MnSb2S4 (P-1, triclinic)
functional: r²SCAN+rVV10
remark: not the ground state
cell parameter a: 3.800 Å
cell length b: 6.568 Å
unit-cell parameter c: 13.93 Å

(11-20) RhCoPt2 surface (R-3m, rhombohedral), 6.7-Å-thick slab
functional: HSEsol
theoretical VBM–CBM gap: 0.00 eV

NbMo3 (Fm-3m, cubic)
functional: DFT-r2SCAN
mean density of states in a window of roughly ±0.4 eV centred on EF: 0.500 states/eV per atom

ilmenite NiTiO3 (R-3, rhombohedral), Cl_O, substitution level 1/24
functional: AM05+U
remark: not the ground state
net μ_spin per cell: 15 μ_B
maximum local spin moment: 1.769 μ_B

rock-salt HfN (Fm-3m, cubic), As_N, substitution level 1/27
functional: DFT-r2SCAN
cell parameter a: 4.563 Å
average nearest-neighbor distance at the 6-coordinate dopant site: 2.471 Å
relative change in volume per atom: 2.516 %

Ga2GeO5 (Pnnm, orthorhombic), P_O (site 2 of 4), substitution level 1/20
functional: r²SCAN+rVV10
theoretical largest gap near EF: 1.400 eV
theoretical HOMO-LUMO energy gap ΔEHL: 1.400 eV

Cs8S2TeSe (C2/m, monoclinic)
functional: MACE-MPA-0 (machine-learned potential)
cell volume per atom: 50.6 Å3/atom

TaWMo5 (I4mm, tetragonal), Hf_Mo (site 1 of 5), substitution level 1/25
functional: DFT-PBEsol
substitution energy: 0.67 eV

Zr3S2Te4 (P3m1, trigonal), Bi_Zr (site 2 of 3), substitution level 1/12
functional: r²SCAN+D3(BJ)
substitution energy: 3.65 eV

(100) Ti2Nb3Ru5 surface (C2/m, monoclinic), 6.5-Å-thick slab
functional: DFT-HSE06
remark: doubtful: it includes the strain energy of another functional's geometry
specific surface energy: 2.61 J/m^2

ScPbIO6 (P312), (11-20) surface, 8.1 Å film
functional: HSEsol
theoretical lowest direct bandgap: 3.320 eV

MgCdZn6O8 (Pm, monoclinic), N_O (site 5 of 8), substitution level 1/16
functional: DFT-r2SCAN
cell parameter a: 5.678 Å
cell length b: 3.263 Å
unit-cell parameter c: 10.62 Å
average nearest-neighbor distance at the 4-coordinate dopant site: 1.984 Å
relative change in volume per atom: -0.035 %

TaTi7Si7Ge (Pm, monoclinic), V_Si^0 (site 1 of 7), 32-atom host supercell
functional: MVS
mean density of states in a window of roughly ±0.4 eV centred on EF: 0.601 states/eV per atom

(110) Y5NiAu4 surface (P4/mmm, tetragonal), 7.5-Å-thick slab
functional: DFT (LDA)
E_vac − EF: 2.90 eV

Ta4MoC4 (I4/m, tetragonal)
functional: DFT-r2SCAN
cell parameter a: 6.940 Å
unit-cell parameter c: 4.445 Å
crystal density: 13.46 g cm⁻³
average distance from each atom to its closest neighbor: 2.136 Å
shortest interatomic distance: 2.128 Å

Fe10B4GaGe (I422, tetragonal)
functional: DFT-PBEsol
net spin moment: 1.09 μB/atom

D019 MoIr3
functional: MS-PBEl
mean density of states in a window of roughly ±0.4 eV centred on EF: 0.581 states/eV per atom

Ca2CuF8 (C2/m)
functional: DFT-PBEsol
frequency of the lowest Γ-point optical mode (negative values denote imaginary frequencies): 43.36 cm^-1

hexagonal ZnIn2S4 (P63mc, hexagonal)
functional: DFT-HSE06
theoretical lowest direct bandgap: 1.041 eV
experimental value: band gap = 2.4 eV (hexagonal, powder, UV-vis diffuse reflectance)

Sc2In3AlN6 (Pmm2, orthorhombic), C_N (site 4 of 6), substitution level 1/12
functional: DFT-r2SCAN
cell parameter a: 3.188 Å
cell length b: 4.539 Å
unit-cell parameter c: 9.664 Å
average nearest-neighbor distance at the 6-coordinate dopant site: 2.284 Å
relative change in volume per atom: 0.959 %

(100) LaYbO3 surface (Pnma, orthorhombic), 9.0-Å-thick slab
functional: DFT-r2SCAN
E_vac − EF: 4.81 eV

Mn2V3O8 (C2/m, monoclinic)
functional: DFT-r2SCAN
remark: doubtful: the average over energy may be far from the value at the Fermi level itself, and can even change the other way
mean density of states in a window of roughly ±0.4 eV centred on EF: 0.295 states/eV per atom

La2OSe2 (Cmc21)
functional: DFT-HSE06
theoretical VBM–CBM gap: 2.68 eV

ordered Mg0.75Cd0.25F2 (Cmmm, orthorhombic), V_Mg^0 (site 1 of 2), 24-atom host supercell
functional: DFT-PBEsol
remark: doubtful: the moment doesn't fit the electron count, so bands are partly filled on this k-mesh
net μ_spin per cell: 1.502 μ_B
maximum local spin moment: 0.250 μ_B

Fr3KBr3Cl (Amm2, orthorhombic)
functional: PET-MAD-S 1.6+D3(BJ) (machine-learned potential)
remark: doubtful: it relaxed to a cell whose proportions differ from the given one's by over 8%
isotropic aggregate VS: 0.896 km s⁻¹
Debye temperature from elastic wave velocities: 84.41 K

TiPt7 (C2/m, monoclinic), Ta_Ti, substitution level 1/4
functional: SOGGA11
remark: doubtful: it includes the strain energy of another functional's geometry
substitution energy: 0.43 eV

ordered TaSe1.5Te0.5 (P-6m2, hexagonal), V_Se^0 (site 2 of 3), 36-atom host supercell
functional: r²SCAN+D3(BJ)
mean density of states in a window of roughly ±0.4 eV centred on EF: 0.636 states/eV per atom

AmSb (R-3m), Pb substituting for Sb, 1 in 14
functional: DFT-PBEsol
substitution energy: 1.40 eV

rock-salt MgSe (Fm-3m, cubic), Hf_Mg, substitution level 1/16
functional: HSEsol
remark: doubtful: the moment doesn't fit the electron count, so bands are partly filled on this k-mesh
theoretical largest gap near EF: 2.584 eV
theoretical HOMO-LUMO energy gap ΔEHL: 0.000 eV
net μ_spin per cell: 1.25 μ_B
maximum local spin moment: 0.678 μ_B
experimental value: undoped MgSe (zinc blende, F-43m): band gap = 4.05 eV (300 K)

(100) LaCo2AsN surface (Cmcm, orthorhombic), 3.7-Å-thick slab
functional: DFT-HSE06
mean density of states in a window of roughly ±0.2 eV centred on EF: 0.205 states/eV per atom
spin polarization near the Fermi level: 22.15 %
maximum local spin moment: 1.926 μ_B

ordered Sn0.125Ge0.25Si0.625 (I-42m, tetragonal), V_Ge^0, 32-atom host supercell
functional: DFT-r2SCAN
average outward displacement of the defect's nearest neighbors: -0.160 Å
largest displacement of a host atom: 0.186 Å

Ru3PdAl4 (Pmmm, orthorhombic), Pd_Al^0 (next to 6 Al, 2 Pd and 6 Ru), 32-atom host supercell
functional: TM
mean density of states in a window of roughly ±0.4 eV centred on EF: 0.514 states/eV per atom